Calculated properties

triclinic C18H10F4 in P-1; r2SCAN+rVV10; cell volume per atom 9.7 Å3/atom [measured: volume 10.46 Å³/atom (296 K, diffraction)]
Ca2RuCu3Ge4 in P-4m2; r2SCAN meta-GGA; cell volume per atom 17.3 Å3/atom
tetragonal Pd9SbZn2 in P4/mmm; r2SCAN meta-GGA; cell volume per atom 15.1 Å3/atom
orthorhombic ordered Hf0.5Zr0.125Ti0.375 in Pmm2; r2SCAN meta-GGA; cell volume per atom 20.6 Å3/atom
tetragonal GaNb2Ni9 in P4/mmm; r2SCAN meta-GGA; cell volume per atom 11.7 Å3/atom
cubic CaCePt4 in F-43m; r2SCAN meta-GGA; cell volume per atom 19.1 Å3/atom
PbCu2MnCl6 in R-3; r2SCAN+U; cell volume per atom 24.3 Å3/atom
trigonal Cd2Cs3H8Rb in P-3m1; r2SCAN meta-GGA; cell volume per atom 23.6 Å3/atom